With r2SCAN, we obtain for Au1 Cl1 Cs1 I2 Rb3 [Pm] a frequency of the highest optical mode at Γ in the computed cell of 107.3 cm⁻¹ and an E_mix (ref. Rb4AuI2Cl and Cs4AuI2Cl, both P2/m) of 2.717 meV atom⁻¹.
Calculations on zinc blende gallium antimonide with r2SCAN yield a K0 of 52 GPa. Measurements on GaSb (F-43m) find a bulk modulus of 57 GPa.